[r2SCAN meta-GGA] AlBe₂KF₈ in C2/m, No. 12: net spin moment = 0.0 μB/atom
[r2SCAN meta-GGA] Tl₄OCNCl₃ in R3m, No. 160: density = 5.69 g/cm3, E_hull (compound itself excluded from the hull) = 71 meV/atom, atomisation energy per atom = 3.63 eV per atom
[PBEsol, harmonic] thorium nitride iodide in P4/nmm, No. 129, element: N: minimum PBEsol ω_opt at Γ (< 0 if imaginary) = 58 1/cm, ω_max(Γ) (PBEsol, no NAC) = 565 1/cm, minimum phonon wavenumber over wave vectors that double the unit cell (DFT-PBEsol, negative when imaginary) = 13 1/cm, most negative phonon frequency (PBEsol, 0 if no imaginary modes) = 0 1/cm, maximum lattice vibrational frequency at the PBEsol level = 651 1/cm, PBEsol mean phonon frequency ⟨ω⟩ = 223 1/cm
[r2SCAN+U] La2MnTiO6 in Fm-3m: density = 6.30 g/cm3, E_hull (compound itself excluded from the hull) = 134 meV/atom
[HSE06 hybrid DFT] LuCsS₂ in I4̄2d, No. 122: average volume per atom = 37 Å3/atom
[r2SCAN+rVV10] Rb5NaSe3 in Amm2: computed E_g = 2.2 eV
[r2SCAN meta-GGA] MoCr₂RbO₈ in P3m1, No. 156: formation enthalpy = -2.1 eV per atom
[HSE06 hybrid DFT] karelianite (divanadium trioxide): E_g^HSE06 = 1.67 eV [experimental value: V2O3 (monoclinic, antiferromagnetic insulator, C2/c): band gap 0.75 eV (single crystal, optical conductivity)]
[r2SCAN meta-GGA] Be₂ZnN₂ in Pnma, No. 62: formation enthalpy = -0.7 eV per atom
[r2SCAN meta-GGA] MnNiSi in P63/mmc: maximum atomic magnetic moment μ_max = 3.43 μ_B, saturation magnetization = 0.00 T, absolute spin polarisation at the Fermi level = 0.0 %, ferromagnetic stabilization energy relative to the lowest competing magnetic order = -21 meV per magnetic atom [experimental value: MnNiSi (Pnma): net moment 0.873 μB/atom]
[r2SCAN meta-GGA] LaIr3Si2 in P6/mmm: average volume per atom = 17 Å3/atom
[r2SCAN+U] MnAgRbI₄ in I4̄, No. 82: formation enthalpy = -0.9 eV per atom
[HSE06+D3] ordered MgTe₀.₅Se₀.₅ in Cmmm, No. 65: net spin moment = 0.0 μB/atom
[r2SCAN+rVV10] K2MnVF6 in R-3: computed E_g = 1.8 eV
[r2SCAN meta-GGA] FeSr₂SbO₆ in I4/m, No. 87: average volume per atom = 12 Å3/atom
[r2SCAN meta-GGA] YMn3O6 in Pmc21: maximum atomic magnetic moment μ_max = 4.12 μ_B, saturation magnetization = 0.23 T, absolute spin polarisation at the Fermi level = 100 %, ferromagnetic stabilization energy relative to the lowest competing magnetic order = -28 meV per magnetic atom